Computed values

With SevenNet-0 (machine-learned potential), we obtain for layered hexagonal scandium nitride an average volume per atom of 13.5 Å3/atom. In experiments on ScN (Fm-3m), the volume is 11.46 Å³/atom (diffraction).

With DFT-PBEsol, we obtain for a (0001) film of Al (about 12 Å thick, with Co for the outermost Al) a spin polarization P close to the Fermi level of -50.19 % and a maximum spin magnetic moment on a single atom of 1.223 Bohr magnetons.